{"compound": "B2 AuMg", "space_group": "Pm-3m", "method": "PBE", "mean atomic volume [Å3/atom]": 18.1, "measured": "volume 17.31 Å³/atom (diffraction)"}
{"compound": "GaAlAsSb", "space_group": "P3m1", "system": "-1% uniaxial strain along [1-100]", "method": "PBE", "mean atomic volume [Å3/atom]": 26.6}
{"compound": "ordered Mg0.5Zn0.5O", "space_group": "P3m1", "system": "P3m1 atomic arrangement with 17% mixed pairs", "method": "PBEsol", "mean atomic volume [Å3/atom]": 11.9}
{"compound": "BrCdInS2", "space_group": "C2/m", "method": "r2SCAN", "mean atomic volume [Å3/atom]": 24.4}
{"compound": "ordered RuGe0.25Si0.75", "space_group": "R3", "method": "rSCAN", "mean atomic volume [Å3/atom]": 13.4}
{"compound": "CuCr4VS8 (copper chromium vanadium sulfide)", "space_group": "F-43m", "system": "(001) biaxial strain, ε = +1.5%", "method": "PBE", "remark": "not the ground state", "mean atomic volume [Å3/atom]": 17.9}
{"compound": "Sr2SnZrO6 (strontium tin zirconium oxide)", "space_group": "I4/m", "method": "PBEsol", "mean atomic volume [Å3/atom]": 13.5}
{"compound": "C2PbSi2Sn", "space_group": "P3m1", "method": "PET-OMAD-S (machine-learned potential)", "mean atomic volume [Å3/atom]": 17.3}
{"compound": "Mg3Be3Zn2S8 (magnesium beryllium zinc sulfide)", "space_group": "C2/m", "method": "MACE-MPA-0+D3(BJ) (machine-learned potential)", "mean atomic volume [Å3/atom]": 16.4}
{"compound": "C3SiSn2", "space_group": "Cm", "method": "PBEsol", "mean atomic volume [Å3/atom]": 16.7}
{"compound": "copper(I) gallium oxide", "space_group": "P3m1", "system": "(0001) biaxial strain, ε = -1%", "method": "PBE+D3(BJ)", "mean atomic volume [Å3/atom]": 11.8, "measured": "unstrained CuGaO2 (R-3m): volume 11.32 Å³/atom (diffraction)"}
{"compound": "8H-carborundum", "system": "P63mc starting geometry (form 1)", "method": "LDA", "mean atomic volume [Å3/atom]": 10.2, "measured": "volume 10.34 Å³/atom (8-layer polytype, diffraction)"}